DFT results

intermetallic BaMg (space group Pm3̄m) by PBE -> volume per atom 41 Å³ per atom
Na₃NbSe₄ (sodium niobium selenide) (space group P4̄2₁c) by PBE -> enthalpy of formation -1.0 eV/atom
beta-Fe2O(PO4) (space group I41/amd) by HSE06 -> volume per atom 11 Å³ per atom; vs experiment: volume 11.08 Å³/atom (293 K, diffraction)
K₄BaO₃ (potassium barium oxide) (space group Cm) by r2SCAN -> density 3.02 g/cm³, energy relative to competing phases 62 meV per atom, cohesive energy per atom 3.25 eV/atom
CsCrMo₂O₈ (cesium chromium molybdenum oxide) (space group P3̄m1) by r2SCAN -> theoretical minimum direct energy gap 2.57 eV
LuSc(BO3)2 (space group R-3) by r2SCAN -> magnetic moment per atom 0.0 μB per atom
lutetium oxybromide (space group Pmmn) by GW (G0W0 from r2SCAN) -> theoretical bandgap 6.9 eV
MgUHf2N4 (space group I4/mmm) by r2SCAN -> volume per atom 12 Å³ per atom
FrFeF3 (space group C2/c) by r2SCAN+U (remark: the magnetic order is undecided) -> site magnetic moment (max.) 3.44 μB, magnetic polarization J 0.48 T, energy advantage of parallel spin alignment over the best alternative arrangement 0.0 meV per magnetic atom
intermetallic Sr₆MgPdHg₂ (space group Immm) by r2SCAN -> volume per atom 36 Å³ per atom
infinite-layer CaCuO₂ by r2SCAN -> magnetic moment per atom 0.0 μB per atom
Zn₃InGaO₆ (zinc indium gallium oxide) (space group R3m) by r2SCAN -> density 6.13 g/cm³, energy relative to competing phases 14 meV per atom, cohesive energy per atom 4.22 eV/atom
MnSbO2(OH) (space group Cc) by r2SCAN+U -> density 4.84 g/cm³, energy relative to competing phases 52 meV per atom
mawsonite (Cu₆Fe₂S₈Sn) by PBE -> density 4.67 g/cm³, energy relative to competing phases -6 meV per atom, cohesive energy per atom 3.80 eV/atom; vs experiment: density 4.66 g/cm³ (mawsonite)
intermetallic Sc₂RuZn₅ (space group Pn3̄m) by r2SCAN -> magnetic moment per atom 0.0 μB per atom
lead hexaselenohypodiphosphate (space group P2₁/c) by HSE06 -> theoretical minimum direct energy gap 2.42 eV
Na₂AuSb (sodium gold antimonide) (space group Cmcm) by PBE -> magnetic moment per atom 0.0 μB per atom
KMgAs (potassium magnesium arsenide) (space group P6₃/mmc) by HSEsol -> enthalpy of formation -0.6 eV/atom
intermetallic Th₄Pa₃Re₃ (space group P6₃mc) by r2SCAN -> enthalpy of formation 0.0 eV/atom
rhombohedral KNbO3 (space group R3m) by r2SCAN+rVV10 -> enthalpy of formation -2.8 eV/atom; vs experiment: KNbO3 (orthorhombic perovskite, Amm2): formation enthalpy -1336 kJ/mol (powder, 298 K, oxide melt solution calorimetry with thermochemical cycle)
NiMo₂O₇ (nickel molybdenum oxide) (space group C2/c) by r2SCAN -> density 5.34 g/cm³, cohesive energy per atom 5.50 eV/atom
ClF₅TiV (space group P1) by r2SCAN+U -> magnetic moment per atom 0.4 μB per atom
Ca2GeSiN4 (space group Pc) by r2SCAN -> enthalpy of formation -1.1 eV/atom
CdZnBe₂Te₄ (cadmium zinc beryllium telluride) (space group I4̄2m) by r2SCAN+rVV10 -> theoretical minimum direct energy gap 2.41 eV